DFT results

cubic barium zirconate / PBE / shear modulus (Hill average) 91.85 GPa / Young's modulus (Hill average) 228.8 GPa / elastic constant C11 291.0 GPa / elastic constant C12 78.96 GPa / elastic constant C44 83.45 GPa; vs measured: shear modulus 103 GPa, Young's modulus 240.5 GPa (polycrystal, 96% dense, 298 K)
MnSbS3 in R-3, -1.6% biaxial strain in the (0001) plane / HSE06 / calculated smallest direct gap 1.094 eV / largest spin moment on one atom 3.329 μB